Simulation summary

As measured, Ga3P2Sb (alloy, F-43m) has a highest zone-centre phonon of 335 cm⁻¹ (film, Raman scattering). Within r2SCAN, Ga₃P₂Sb (space group I-4m2, no. 119) (remark: without LO-TO splitting) is found to have a top zone-centre optical mode of 353 cm-1.

In experiments on unstrained AgAlO2 (3-layer polytype, R-3m), the highest zone-centre phonon is 711 cm⁻¹ (powder, Raman). silver aluminate (space group P6₃/mmc, no. 194) (+1.5% biaxial strain in the (11-20) plane) was studied in r2SCAN+D3(BJ) (remark: without LO-TO splitting), where its top zone-centre optical mode equals 796 cm-1.

Within PET-OMAD-S (machine-learned potential), TaTiN₂ (space group P-62m, no. 189) (remark: without LO-TO splitting) is found to have a top zone-centre optical mode of 640 cm-1.

TaNb3Au2 (space group Amm2) was studied in PET-OMAD-S (machine-learned potential) (remark: without LO-TO splitting), where its top zone-centre optical mode equals 218 cm-1.